Calculated properties

Task: estimate the HSE06@PBE result for aluminum hydride (11-20) (space group R-3c) (6.7 Å thick film).
Answer: theoretical band gap 3.34 eV
As measured, bulk AlH3 (R-3c) has an optical gap of 3.72 eV (powder, UV-vis diffuse reflectance absorption edge).

Q: What does MACE-MPA-0+D3(BJ) (machine-learned potential) give for orthorhombic indium monosulfide (0 1 0) (space group Pnnm) (16.0 Å thick film)?
A: The surface energy is 0.84 J/m2.

Q: What does HSEsol give for P substituting for S (site 1 of 4) in HfSnS4 (space group P3m1) (1 in 16) (remark: doubtful)?
A: The net spin moment of the cell is 0.013 μB and the largest spin moment on one atom is 0.003 μB.

Q: What does DFT (PBEsol) give for Ga3N2As (space group Imm2)?
A: The energy of formation is -0.30 eV/atom.